First-principles data

DFT (PBE) run on hexagonal TaN [#194] (remark: doubtful: it includes the strain energy of another functional's geometry) finished: energy relative to the wurtzite structure = -180.5 meV/atom
DFT (r2SCAN) run on NbS₂, two-dimensional crystal finished: work function = 5.44 eV
hybrid DFT (HSE06) run on rhombohedral ZnNiLa₂O₆ [#148], +3% uniaxial strain along [0001], other dimensions held finished: theoretical smallest direct gap = 2.531 eV
DFT-LDA run on cubic FePt₃ [#221], on the lattice of Ni3Fe finished: density of states within about 0.2 eV of the Fermi level = 1.373 states/eV per atom, mean Fermi velocity = 3.996 10⁵ m/s, spin polarisation near the Fermi level = 11.53 %, largest spin moment on one atom = 1.107 μB; vs expt.: unstrained FePt3 (Cu3Au type, Pm-3m): ordered moment = 3.3 μB (for Fe, atomically ordered, neutron diffraction)
DFT (PBEsol) run on Ge2Sb2S5 [Cm] finished: volume = 22.4 Å³/atom
DFT (r2SCAN) run on tetragonal TiCuAg₂ [#123], at 16 GPa finished: density of states within about 0.2 eV of the Fermi level = 0.945 states/eV per atom, mean Fermi velocity = 2.810 10⁵ m/s, spin polarisation near the Fermi level = 46.72 %, largest spin moment on one atom = 1.342 μB
SCAN run on zinc-blende InP [F-43m], -2% biaxial strain in the (001) plane finished: volume = 24.9 Å³/atom; vs expt.: unstrained InP (F-43m): volume = 25.41 Å³/atom (diffraction)
PET-OMAD-S (machine-learned potential) run on ScGa3Al2N6 [Cm] finished: formation energy = -1.06 eV/atom
DFT (PBEsol) run on tetragonal ordered Ba₀.₅Ca₀.₅TiO₃ [#123] (remark: doubtful) finished: hole mass (harmonic mean over directions) = 1.129 m_e
DFT (PBEsol) run on TeMoO6 [P21/m] finished: volume = 13.7 Å³/atom
DFT (PBE) run on GeSi3C4 [Cm], -1% biaxial strain in the (001) plane finished: density of states within about 0.2 eV of the Fermi level = 0.166 states/eV per atom, energy relative to the unstrained cell = 2.481 meV/atom, mean in-plane stress, positive in tension = -3.517 GPa
PET-OMat-S (machine-learned potential) run on cubic perovskite CaMoO3 [Pm-3m], on the lattice of SrMoO3 (remark: without LO-TO splitting) finished: highest zone-center phonon frequency = 569 cm-1
GFN1-xTB (tight binding) run on monoclinic ordered InP₀.₄As₀.₆ [#8] finished: shear modulus (Hill average) = 18.42 GPa, Young's modulus (Hill average) = 50.00 GPa
DFT (r2SCAN) run on Ag3Sb [Pmm2], -1.6% uniaxial strain along [100] finished: density of states within about 0.2 eV of the Fermi level = 0.299 states/eV per atom, mean Fermi velocity = 8.570 10⁵ m/s, energy relative to the unstrained cell = 1.000 meV/atom, uniaxial stress, positive in tension = -1.051 GPa
DFT (PBEsol) run on cubic RuVSi [#216] finished: lowest optical phonon at the zone centre (negative if imaginary) = 210.7 cm⁻¹
PET-OMat-S (machine-learned potential) run on monoclinic NiCoRu₆Si₄ [#6] (remark: without LO-TO splitting) finished: highest zone-center phonon frequency = 390 cm-1
PET-OMat-S (machine-learned potential) run on TiTaWSi6 [P2], +3% uniaxial strain along [001] finished: volume = 14.4 Å³/atom
PET-OMat-S (machine-learned potential) run on trigonal MnMgTe₂ [#164] (remark: not the ground state) finished: elastic constant C44 = 17.52 GPa, Poisson's ratio (Hill average) = 0.312, longitudinal speed of sound in a polycrystal = 3.707 km/s, transverse speed of sound in a polycrystal = 1.936 km/s, elastic Debye temperature = 218.3 K
PET-MAD-S 1.6 (machine-learned potential) run on ScYN2 [P3m1] (remark: without LO-TO splitting) finished: highest zone-center phonon frequency = 543 cm-1
LDA+SOC run on TiSSe, two-dimensional crystal, +1.2% uniaxial strain in its plane, at right angles to a shortest lattice vector (remark: doubtful) finished: density of states within about 0.2 eV of the Fermi level = 0.212 states/eV per atom
DFT (PBE) run on monoclinic AlIn₂As₃ [#8], Imm2 order finished: lattice constant a = 7.385 Å, lattice constant b = 12.78 Å, lattice constant c = 4.259 Å, density = 4.869 g/cm³, mean distance to the nearest neighbour = 2.546 Å
r2SCAN+rVV10 run on tetragonal SnZnS₂ [#129], at 2 GPa finished: lattice constant a = 4.783 Å, density = 4.579 g/cm³, mean distance to the nearest neighbour = 2.530 Å, mean distance from the Zn site to its 4 nearest neighbours = 2.391 Å
DFT (PBE) run on HgCuSTe [R3m] finished: density of states within about 0.2 eV of the Fermi level = 0.614 states/eV per atom
DFT (PBEsol) run on tetragonal BiInOTe [#129], on the lattice of AgBiOTe finished: mean distance to the nearest neighbour = 2.668 Å, mean distance from the In site to its 8 nearest neighbours = 3.010 Å
PBE+D3(BJ) run on orthorhombic ordered W₀.₇₅Mo₀.₂₅Se₂ [#25], -1.5% uniaxial strain along [010] finished: theoretical band gap = 0.73 eV
PET-OMAD-S (machine-learned potential) run on PbHgSTe [Pmm2] finished: shear modulus (Hill average) = 16.50 GPa, Young's modulus (Hill average) = 41.93 GPa, Poisson's ratio (Hill average) = 0.271, longitudinal speed of sound in a polycrystal = 2.559 km/s, transverse speed of sound in a polycrystal = 1.435 km/s, elastic Debye temperature = 154.1 K
LAK run on hexagonal BiCa₂H [#187], at 6 GPa finished: volume = 31.0 Å³/atom
MS2 run on δ-MoN [#186], +3% uniaxial strain along [0001] finished: density of states within about 0.4 eV of the Fermi level = 0.425 states/eV per atom
Tersoff (force field) run on GeSi3 [C2/m], at 2 GPa finished: lowest optical phonon at the zone centre (negative if imaginary) = 142.2 cm⁻¹
DFT (r2SCAN) run on rhombohedral HgY [#166] finished: longitudinal speed of sound in a polycrystal = 3.288 km/s, transverse speed of sound in a polycrystal = 1.691 km/s, elastic Debye temperature = 186.0 K
GW (G0W0@PBE) run on hexagonal BN finished: theoretical smallest direct gap = 4.956 eV; vs expt.: BN (hexagonal (h-BN), P63/mmc): smallest direct gap = 6.4 eV (film, 300 K, photocurrent spectroscopy)
DFT (r2SCAN) run on fluorite-type SnO2 [Fm-3m] finished: theoretical smallest direct gap = 2.431 eV; vs expt.: SnO2 (P42/mnm): band gap = 3.5 eV (approximate)